Calculated properties

BiPd3 (Pmmn), on the lattice of Pd3Sn; HSE; computed bandgap energy 0.00 eV
Al2GaAs2P (I-4m2); M06; computed bandgap energy 2.83 eV
AlPS2Se2 (C2); DFT-LDA; computed bandgap energy 1.61 eV
RhAl (Cmmm); HSE; computed bandgap energy 0.00 eV
LaTlOSe2 (Aem2), on the lattice of LaInOSe2; PBE0; computed bandgap energy 2.18 eV
AlIn5P4Sb2 (P3m1), -0.75% uniaxial strain along [1-100]; PBE0 (remark: doubtful); computed bandgap energy 0.36 eV
InPt2Ti2Sb (I-42d); DD-RSH-CAM; computed bandgap energy 1.04 eV
AlInAsSb (P2221); HSE; computed bandgap energy 0.74 eV
Li12SbAs3 (Pm-3m); M08-SO; computed bandgap energy 3.83 eV
wurtzite InP (P63mc), -4.5% biaxial strain in the (10-10) plane, other dimensions held; GW (G₀W₀@r²SCAN); computed bandgap energy 1.82 eV; vs expt.: InP (P63mc): band gap 1.42 eV (nanostructure, 300 K, photoluminescence)
Rh4W (I4/mmm); HSE; computed bandgap energy 0.00 eV
Pb4MgSSe4 (R3m); HSE; computed bandgap energy 1.27 eV